orthorhombic-II HfO<sub>2</sub>, (001) biaxial strain, ε = +1.2% by HSE06 hybrid DFT -> calculated direct band gap 5.046 eV, ΔE vs. the undeformed cell 3.905 meV/atom, mean in-plane stress σ<sub>∥</sub> (positive = tensile) 5.151 GPa; vs observed: unstrained HfO2 (monoclinic, P21/c): smallest direct gap = 5.61 eV (powder, 300 K, diffuse reflectance)
TiZrSe<sub>4</sub> [P-3m1, trigonal] by r2SCAN meta-GGA (remark: doubtful: the gap is so narrow that the bands may be crossed or inverted) -> calculated direct band gap 0.382 eV
GaAlN<sub>2</sub> [R-3m, rhombohedral], pressurized to 12 GPa by r²SCAN-L -> calculated direct band gap 3.531 eV
Cd<sub>2</sub>Zn<sub>3</sub>Se<sub>5</sub> [I-4m2, tetragonal] by LMBJ -> calculated direct band gap 2.323 eV
ScYO<sub>3</sub> [P2<sub>1</sub>/m, monoclinic] by HSE06 hybrid DFT -> calculated direct band gap 4.884 eV
MgMoN2 [P63/mmc], +2.25% shear strain between [0001] and [11-20] by HSE06 hybrid DFT -> calculated direct band gap 2.405 eV
SrSc<sub>2</sub>O<sub>4</sub> [Ama2, orthorhombic], (010) biaxial strain, ε = -0.5% by MN15-L -> calculated direct band gap 3.301 eV
PbHgS<sub>2</sub> [P3m1, trigonal] by vdW-DF2 -> calculated direct band gap 0.393 eV
BaRaCaWO<sub>6</sub> [F-43m, cubic] by DD-RSH-CAM -> calculated direct band gap 5.518 eV
LiAgGa<sub>2</sub>S<sub>4</sub> [I-42m, tetragonal] by HSE06 hybrid DFT -> calculated direct band gap 2.636 eV
LiSr<sub>2</sub>PO [P4/mmm, tetragonal], at the lattice parameters of LiSr<sub>2</sub>AsO by B1WC -> calculated direct band gap 0.903 eV
Cu2ZnGeS3Te [Cm, monoclinic] by N12 -> calculated direct band gap 0.402 eV
ScGa<sub>3</sub>O<sub>6</sub> [P-6m2, hexagonal] by HSE12 -> calculated direct band gap 4.311 eV
Rb<sub>2</sub>TaSCl<sub>5</sub> [I4mm, tetragonal] by HSE06 hybrid DFT -> calculated direct band gap 3.383 eV
MgP<sub>4</sub> [P2<sub>1</sub>/c, monoclinic], pressurized to 5 GPa by WC -> calculated direct band gap 0.417 eV
Na<sub>2</sub>O [Fm-3m, cubic] by r2SCAN meta-GGA -> calculated direct band gap 2.707 eV